silica (P6_222, No. 180) (biaxial ε_∥ = +2%, (11-20) plane) was studied in LDA, where its a equals 5.091 Å, its c-axis length equals 5.640 Å, its density equals 2.415 g cm⁻³, its average nearest-neighbor distance equals 1.611 Å, its shortest bond length from Si to its first coordination sphere equals 1.608 Å and its first-shell Si bond distance (max.) equals 1.615 Å. Experimentally, unstrained SiO2 (high-quartz, P6222) has a = 5.038, c = 5.46 Å. Experimentally, unstrained SiO2 (β-quartz, P6222) has a density of 2.53 g/cm³ (high-temperature form).
ordered Mg0.25Cd0.25Zn0.5S (P3m1, No. 156) (uniaxial strain ε = -0.75% along [11-20]) was studied in GGA-PBE, where its a equals 3.972 Å, its c-axis length equals 13.07 Å, its density equals 3.696 g cm⁻³, its average nearest-neighbor distance equals 2.394 Å, its shortest bond length from Zn to its first coordination sphere equals 2.344 Å and its first-shell Zn bond distance (max.) equals 2.408 Å.
Within GGA-PBE, Nb5Ga13 (Cmmm, No. 65) (uniaxial strain ε = -2% along [001]) is found to have an a of 3.834 Å, a unit-cell parameter b of 40.83 Å, a c-axis length of 3.722 Å, a density of 7.815 g cm⁻³, an average nearest-neighbor distance of 2.672 Å and a shortest bond length from Ga to its first coordination sphere of 2.623 Å. In experiments on Nb5Ga13 (Cmmm), a = 3.778, b = 40.335, c = 3.778 Å (diffraction, on the paper's own axes).
Within GGA-PBEsol, ordered Cd0.5Hg0.5Te (P3m1, No. 156) is found to have an a of 4.586 Å, a c-axis length of 7.516 Å, a density of 6.892 g cm⁻³ and an average nearest-neighbor distance of 2.809 Å.
Within GGA-PBEsol, ordered In0.25Ga0.75As0.5Sb0.5 (Pm, No. 6) (biaxial ε_∥ = -3%, (001) plane) is found to have an a of 6.738 Å, a unit-cell parameter b of 4.105 Å, a c-axis length of 7.476 Å, a density of 5.761 g cm⁻³, an average nearest-neighbor distance of 2.493 Å and a shortest bond length from Sb to its first coordination sphere of 2.585 Å.
Within GGA-PBEsol, TiMoRu6 (P-6m2) (-1.6% biaxial strain in the (11-20) plane) is found to have an a of 5.407 Å, a c-axis length of 4.219 Å, a density of 11.48 g cm⁻³, an average nearest-neighbor distance of 2.622 Å, a shortest bond length from Ti to its first coordination sphere of 2.611 Å and a first-shell Ti bond distance (max.) of 2.771 Å.
Within GGA-PBEsol, In3GaP3As (Pmm2) (+1.2% biaxial strain in the (001) plane) is found to have an a of 4.153 Å, a unit-cell parameter b of 8.338 Å, a c-axis length of 5.735 Å, a density of 4.866 g cm⁻³, an average nearest-neighbor distance of 2.480 Å and a shortest bond length from In to its first coordination sphere of 2.542 Å.
Within GGA-PBEsol, CsCdI2Br (Pmmm, No. 47) (uniaxial strain ε = +2.4% along [010]) is found to have an a of 4.317 Å, a unit-cell parameter b of 5.592 Å, a c-axis length of 7.893 Å, a density of 5.047 g cm⁻³, an average nearest-neighbor distance of 3.096 Å and a shortest bond length from Cs to its first coordination sphere of 3.946 Å.